Within LDA+U, the point defect F_O (1-fold site) in O6PbSnTi2 (space group P4mm) (16.7% F substitution) (remark: doubtful: the cell isn't fully relaxed) is found to have a cell spin magnetic moment of 1 Bohr magnetons and a largest local spin magnetic moment μ_spin of 0.829 Bohr magnetons.

Within PBEsol, Na2S2Zn (space group Ibam) is found to have an atomic volume of 20.6 A^3/atom.

O4TaY (space group P2_1) was studied in HSE06@PBE, where its calculated energy band gap equals 5.02 eV. In the lab, O4TaY (phase not stated) shows an optical gap of 5.0 eV (luminescence excitation spectrum).

Within PBE, the point defect Si_P in As4Ga3In3P2 (space group P2) (site fraction 1/4) is found to have a substitutional energy of 1.49 eV.

Within LAK, a (11-20) slab of Al2AsBi (space group P3m1) (6.4-Å-thick slab) (remark: doubtful: it includes the strain energy of another functional's geometry) is found to have a specific surface energy of 0.49 J m-2.

Within PBE, the point defect O_N in C3NTi4 (space group R-3m) (site fraction 1/4) is found to have a substitutional energy of -1.88 eV.

A (001)-oriented slab of Si2Zr (roughly 9 Å in thickness, outermost Zr sites occupied by Ta) was studied in PBE, where its vacuum work function equals 4.48 eV.

ordered RbTlBr0.5Cl2.5 (space group I4mm) was studied in PBEsol, where its electron effective mass m* equals 0.28 m₀.

Within PBE, a (11-20) slab of AlAs3Ga2 (space group P3m1) (8.1-Å-thick slab) is found to have an E_vac − E_CBM of 3.99 eV.

A (10-10) slab of Al2CdPt (space group P-3m1) (10.7-Å-thick slab) was studied in PBEsol, where its mean nearest-neighbor separation equals 2.518 Å, its film thickness t from the outermost nuclear positions equals 8.071 Å and its shortest nearest-neighbor distance equals 2.421 Å.

The point defect Mn_Ba^{×} in BaMnO3 (space group P6_3mc) (periodic cell with 30 atoms) was studied in PBEsol (remark: doubtful), where its largest local spin magnetic moment μ_spin equals 4.256 Bohr magnetons.

Within r2SCAN, ordered Zr0.75Ti0.25N (space group Pm-3m) is found to have a lattice parameter along the a axis of 4.520 Å.

Within PBEsol, AlSi3Ti2 (space group Amm2) is found to have an atomic volume of 14.4 A^3/atom.

Within PBE0@PBE, a sheet of beta-InSe (space group P63/mmc) (3 layers) is found to have an ionisation energy of 6.18 eV.

Within PBEsol, the point defect Al_Si (site 3 of 4) in PdPt3Si4 (space group Pm) (site fraction 1/16) is found to have a DOS within ~0.4 eV of E_F of 0.233 states/eV per atom.

The (010) surface of TiTaSi4 (space group Amm2) (5.3 Å film) was studied in PBEsol, where its mean nearest-neighbor separation equals 2.490 Å, its film thickness t from the outermost nuclear positions equals 3.834 Å and its shortest nearest-neighbor distance equals 2.390 Å.

CsRbPdCl6 (space group F-43m) was studied in MACE-MPA-0 (machine-learned potential), where its formation energy equals -1.32 eV/atom.

The point defect V_Si^{×} (site 1 of 2) in ordered Sn0.5Ge1.5SiN4 (space group Pm) (periodic cell with 28 atoms) was studied in PBE, where its average outward breathing displacement of the defect's nearest neighbours equals 0.010 Å and its largest host-atom relaxation distance equals 0.326 Å.

Within PBEsol, a two-dimensional crystal of BrCl3PdPt is found to have a mixing energy relative to isostructural PdPtCl4 and PdPtBr4 sheets of 2.602 meV per atom.

NbW3S3Se4Te (space group Cm) was studied in r2SCAN+D3(BJ), where its formation energy equals -0.75 eV/atom.

Within PBEsol, BaBiSr (space group I4/mmm) is found to have an atomic volume of 39.9 A^3/atom.

A two-dimensional crystal of Cl4CuFe (space group C2/m) (number of layers: 1) was studied in rev-vdW-DF2, where its vacuum work function equals 6.38 eV.

A (10-11) slab of alpha-B2Mo (space group P6/mmm) (6.1-Å-thick slab) was studied in PBEsol, where its vacuum work function equals 4.84 eV.

Within PBEsol, a (010) slab of MoNbW (space group Fmm2) (6.8-Å-thick slab) is found to have a vacuum work function of 4.77 eV.

Hf4PtS8Se2 (space group Cm) was studied in r2SCAN+D3(BJ)-ATM, where its electron effective mass m* equals 0.98 m₀.

Within GFN1-xTB (tight binding), the point defect N_C in CGe7 (space group P-43m) (site fraction 1/4) is found to have a DOS within ~0.4 eV of E_F of 0.174 states/eV per atom.

Ga2AlN3 (space group I-4m2) was studied in HSE06@PBE, where its calculated widest band gap in the vicinity of the Fermi level equals 3.518 eV and its calculated HOMO-LUMO energy gap ΔE_HL equals 3.518 eV. When Ga2AlN3 (alloy, P63mc) is measured, the band gap is 4.09 eV (film, photoluminescence peak).

Within revPBE, fcc Ag is found to have an atomic volume of 18.4 A^3/atom. Measurements on Ag (Fm-3m) find a volume of 17.06 Å³/atom (diffraction).

Within PBE, a (0001) slab of D019 Co3Nb (8.3-Å-thick slab) is found to have a DOS within ~0.2 eV of E_F of 1.810 states/eV per atom.

A two-dimensional crystal of ordered W0.5Mo0.5STe (space group Cm) (number of layers: 1) was studied in rev-vdW-DF2, where its E_vac − E_CBM equals 3.94 eV.

Within r2SCAN, the point defect Sc_Zr in FeV3Zr2 (space group R-3m) (12.5% Sc substitution) is found to have a DOS within ~0.4 eV of E_F of 0.942 states/eV per atom.

ordered WGe0.5Si1.5 (space group Amm2) was studied in PET-OMAD-S (machine-learned potential), where its shear modulus (VRH average) equals 161.3 GPa, its isotropic Young's modulus in the Voigt–Reuss–Hill (VRH) scheme equals 384.4 GPa, its Hill-averaged Poisson ratio equals 0.192, its polycrystalline P-wave velocity equals 6.331 km s⁻¹, its aggregate shear-wave velocity V_S equals 3.910 km s⁻¹ and its elastic-constant Debye temperature T_D equals 535.8 K.